First-principles data

## YLuGe2 (No. 51), 1 + 1 superlattice
DFT-PBEsol results
heat of formation: -0.91 eV atom⁻¹

## NbS2H, two-dimensional (2D) nanosheet, two layers, turned 180°, S over S
HSE06+D3 results
CBM depth below vacuum: 4.03 eV

## CoPd3 (No. 139)
HISS results
electronic DOS in a window of about ±0.4 eV centered on the Fermi energy: 0.366 states/eV per atom
spin polarisation near the Fermi level: -36.66 %
largest local spin magnetic moment μ_spin: 2.739 Bohr magnetons
experimental value: CoPd3 (alloy, Fm-3m): ordered moment = 2 μB (for Co, neutron diffuse scattering)

## Ni2SnTe2, two-dimensional (2D) nanosheet
rev-vdW-DF2 results
vacuum work function: 5.13 eV

## HfZrCdC (C2/m), 2 + 2 superlattice
PET-OMat-S (machine-learned potential) results
average volume per atom: 17.5 Å³/atom

## MgHf2C (No. 166)
DFT (r2SCAN) results
average volume per atom: 18.0 Å³/atom

## HfCu3 (No. 221)
DFT (LDA) results
electronic DOS in a window of about ±0.4 eV centered on the Fermi energy: 0.985 states/eV per atom

## Hf2IrPdSi2 (Pmc21), 1 + 1 superlattice
hybrid DFT (HSE06) results
heat of formation: -1.14 eV atom⁻¹

## MgZnO2 (No. 129), 2 + 2 superlattice
DFT-PBEsol results
average volume per atom: 9.5 Å³/atom

## lutetium oxybromide, two-dimensional (2D) nanosheet, two layers, turned 180°, Br over O
HSE06+D3 results
calculated direct gap Eg,dir: 5.224 eV
binding energy per unit area between the two layers: 0.183 J/m2

## Ca2In2S5, two-dimensional (2D) nanosheet
HSE06+D3 results
calculated direct gap Eg,dir: 1.964 eV

## Po3Bi2, two-dimensional (2D) nanosheet
r²SCAN+D3(BJ) results
heat of formation: -0.07 eV atom⁻¹

## MgZnSe2 (Cmmm), 1 + 1 superlattice
MACE-MPA-0+D3(BJ) (machine-learned potential) results
maximum zone-centre phonon frequency ω_max of the modelled cell: 304.6 cm⁻¹

## ReGaSi (No. 129)
BLYP results
remark: doubtful: the gap is so narrow that the bands may be inverted
hole effective mass mh* harmonically averaged over directions: 0.267 m_e

## ZnCdC2N4 (No. 164), 3 + 3 superlattice
DFT-PBEsol results
bulk modulus: 108 GPa

## ZrTiTa2Co2 (No. 65), 1 + 1 superlattice
MACE-MPA-0 (machine-learned potential) results
G_VRH: 48.03 GPa
Hill Young's modulus EH: 132.2 GPa
νH: 0.376
polycrystalline longitudinal elastic wave velocity vl: 4.744 km s⁻¹
polycrystalline transverse sound velocity: 2.112 km s⁻¹
θD from elastic constants: 282.1 K

## LuScMn2Ru2Si2Ge2 (No. 3), 2 + 2 superlattice
MACE-MPA-0 (machine-learned potential) results
average volume per atom: 16.2 Å³/atom

## Mg2CoCd3 (R-3m)
DFT (r2SCAN) results
remark: doubtful
heat of formation: 0.08 eV atom⁻¹

## MnSeS (No. 156), 3 + 3 superlattice
r²SCAN+rVV10 results
net spin moment: 1.00 μB per atom

## MnCo3Ga2 (No. 65)
DFT-PBEsol results
net spin moment: 0.71 μB per atom

## Ti6SnPb (No. 200), 1 + 1 superlattice
PBEsol+DMFT results
maximum PM-phase persistent d-shell moment: 0.354 Bohr magnetons
highest instantaneous on-site magnetic moment of the d electrons: 1.702 Bohr magnetons
m*/m_band: 1.374

## Pd2AlCu (No. 51), 2 + 2 superlattice
SG4 results
electronic DOS in a window of about ±0.4 eV centered on the Fermi energy: 0.274 states/eV per atom

## LaDyCo4B2C2 (No. 38), 1 + 1 superlattice
r²SCAN+SOC results
remark: not the ground state
electronic DOS in a window of about ±0.4 eV centered on the Fermi energy: 0.502 states/eV per atom
largest local spin magnetic moment μ_spin: 4.590 Bohr magnetons
magnitude of the largest atomic orbital magnetic moment: 0.835 Bohr magnetons

## MnP-type palladium monosilicide
DFT (r2SCAN) results
electronic DOS in a window of about ±0.4 eV centered on the Fermi energy: 0.254 states/eV per atom